DFT results

Experiment gives unstrained TiO (C2/m) a volume of 10.80 Å³/atom (diffraction). With GFN1-xTB (tight binding), we obtain for alpha-TiO (C2/m) (+1% biaxial strain in the (001) plane) (remark: doubtful: it relaxed to a cell whose proportions differ from the given one's by over 8%) a volume of 10.9 Å³ per atom. With HSE06@PBE, we obtain for SnSi2O6 (C222, orthorhombic) (-0.8% biaxial strain in the (001) plane) a theoretical Eg^dir of 5.131 eV. Calculations on wurtzite indium(III) nitride (P63mc, hexagonal) (-0.75% biaxial strain in the (0001) plane) with PBEsol yield a (0001) out-of-plane strain of 0.590 %. With rSCAN, we obtain for a sheet of Zr2Sn2TeS3Se4 a theoretical E_gap of 0.37 eV. Calculations on TiAl3-type VPd3 with LAK yield a magnetic moment of 0.24 Bohr magnetons per atom. Calculations on WMoO6 (P4cc, tetragonal) (-0.5% biaxial strain in the (001) plane) with PBEsol (remark: doubtful: the result may have an error that comes from the set-up or the analysis) yield an electron effective mass of 0.26 m_0. Calculations on ZrTaSiN (R3m, rhombohedral) with r2SCAN yield a volume of 14.7 Å³ per atom. Calculations on ScGa2Al2N5 (Cm, monoclinic) with PBE yield a configurational energy (C2/m ordering taken as zero) of -2.907 meV/atom. Calculations on MnFeNi (I4mm) with vdW-DF-cx yield a density of states within about 0.4 eV of the Fermi energy of 1.253 states/eV per atom and a largest local spin magnetic moment μ_spin of 2.000 μB. Calculations on FeNiO2 (C2/m) with r2SCAN yield a magnetic moment of 0.00 Bohr magnetons per atom. With PBEsol, we obtain for HfGeSiO6 (P2, monoclinic) an average of the 4 shortest interatomic distances from the Hf site of 1.926 Å. Calculations on Y2NiCoO6 (P-6m2, hexagonal) with MACE-MPA-0 (machine-learned potential) (remark: not the ground state) yield a volume of 12.7 Å³ per atom. Measurements on TiO2 (P42/mnm) find a volume of 10.39 Å³/atom (diffraction). With GFN1-xTB (tight binding), we obtain for TiO2 (titania) (P6222, hexagonal) a volume of 17.0 Å³ per atom. Calculations on GeBi2Sb2Se7 (P3m1) (+0.5% biaxial strain in the (0001) plane) with HSE06@PBE (remark: doubtful: the step to a band edge, which was taken from another method's bands, may not hold here) yield a theoretical E_gap of 0.30 eV. Calculations on a sheet of TaWS4 (+1.5% uniaxial strain in its plane, at right angles to a shortest lattice vector) with PBEsol yield an in-plane transverse strain of -0.359 %. Calculations on TaV5N6 (P-6m2, hexagonal) (on the lattice of TaW5N6) with PBE yield an average nearest-neighbor distance ⟨dNN⟩ of 2.195 Å and an average of the 6 shortest interatomic distances from the V site of 2.190 Å. Calculations on a sheet of GeSb2Se4 (+1% uniaxial strain in its plane, at right angles to a shortest lattice vector) with HSEsol yield a theoretical Eg^dir of 0.563 eV. With r2SCAN, we obtain for a sheet of GaTe (gallium(II) telluride) (+1% biaxial strain in its plane) an electron effective mass of 0.28 m_0. When unstrained CdTe (zinc blende, F-43m) is measured, the band gap is 1.5 eV. With HSE06, we obtain for zinc-blende CdTe (F-43m) (+1% biaxial strain in the (111) plane) a theoretical Eg^dir of 1.340 eV. Calculations on MnCoB2 (Pmn21, orthorhombic) with revPBE yield a density of states within about 0.2 eV of the Fermi energy of 0.495 states/eV per atom, a degree of spin polarisation around EF of -46.84 % and a largest local spin magnetic moment μ_spin of 1.773 μB. With PET-OMAD-S (machine-learned potential), we obtain for a sheet of CuSnO2 (+0.8% biaxial strain in its plane) an E(ε) − E(0) of 1.483 meV/atom and a mean in-plane 2D stress (positive = tensile) of 0.815 N/m. Calculations on Hf3Co4Ni2Si6 (F222, orthorhombic) with PBEsol yield a volume of 13.0 Å³ per atom. In experiments on Cr (Im-3m), the volume is 11.99 Å³/atom (diffraction). Calculations on α-chromium metal with AM05 yield a volume of 11.1 Å³ per atom. Calculations on Ti3InO6 (R3, rhombohedral) with WC yield a magnetic moment of 0.27 Bohr magnetons per atom.